{"compound": "ScCu2PS2", "space_group": "I4/mmm", "system": "uniaxial strain ε = -2% along [100]", "method": "DFT-PBEsol", "volume [Å³ per atom]": 17.6}
{"compound": "Hf3Zr4Si", "space_group": "Pmm2", "method": "DFT-PBE", "volume [Å³ per atom]": 21.7}
{"compound": "Au3Sn", "space_group": "P-6m2", "method": "DFT (LDA)", "volume [Å³ per atom]": 18.5}
{"compound": "GeSc2Se2Te2", "space_group": "R3m", "method": "PET-MAD-S 1.6 (machine-learned potential)", "volume [Å³ per atom]": 29.2}
{"compound": "RbLaZr2O6", "space_group": "Amm2", "system": "biaxial ε_∥ = +1.6%, (001) plane", "method": "DFT-PBE", "volume [Å³ per atom]": 15.0}
{"compound": "ZrTaSnSe6", "space_group": "P3m1", "system": "uniaxial strain ε = -0.5% along [11-20]", "method": "rev-vdW-DF2", "volume [Å³ per atom]": 24.3}
{"compound": "PtCoAl2", "space_group": "Fm-3m", "method": "DFT-PBEsol", "volume [Å³ per atom]": 13.0}
{"compound": "WTaIrPt", "space_group": "Pmm2", "system": "at 4 GPa", "method": "SevenNet-0 (machine-learned potential)", "volume [Å³ per atom]": 15.7}
{"compound": "La2CuTiS6", "space_group": "Fm-3m", "method": "DFT-PBEsol", "volume [Å³ per atom]": 19.7}
{"compound": "Hf2ZrTiO8", "space_group": "Cm", "method": "DFT-PBE", "volume [Å³ per atom]": 10.7}
{"compound": "1:2 ordered perovskite Ba3CaTa2O9", "method": "DFT (LDA)", "volume [Å³ per atom]": 14.1}
{"compound": "NaCl-type ZnTe", "method": "DFT (LDA)", "volume [Å³ per atom]": 22.5, "observed": "ZnTe (F-43m): volume 28.22 Å³/atom (diffraction)"}